Within DFT-PBEsol, Fe3PtNi8 (Pmmm) (+1.5% biaxial strain in the (001) plane) is found to have an atomic volume of 11.2 Å3/atom.
Within DFT-r2SCAN, CuZnS2 (No. 156) ((0001) biaxial strain, ε = +2%) is found to have an atomic volume of 18.9 Å3/atom.
Within DFT-PBE, monoclinic hafnia (pressure: 12 GPa) is found to have an atomic volume of 10.9 Å3/atom. When HfO2 (P21/c) at ambient pressure is measured, the volume is 11.53 Å³/atom (diffraction).
Within DFT-PBE, ZrTaSi4 (No. 22) (+3% uniaxial deformation along [001]) is found to have an atomic volume of 15.8 Å3/atom.
Within SevenNet-l3i5 (machine-learned potential), cubic Sr2Si (Fm-3m) is found to have an atomic volume of 37.9 Å3/atom. As measured, Sr2Si (Pnma) has a volume of 33.35 Å³/atom (diffraction).
Within PET-OMat-S (machine-learned potential), B2NP (P-3m1) is found to have an atomic volume of 7.8 Å3/atom.
Within PET-OMat-S (machine-learned potential), BaCaSn2O6 (No. 225) is found to have an atomic volume of 14.1 Å3/atom.
B20 rhodium germanide was studied in DFT-PBEsol, where its atomic volume equals 14.4 Å3/atom. Experiment gives RhGe (Pnma) a volume of 15.01 Å³/atom (diffraction).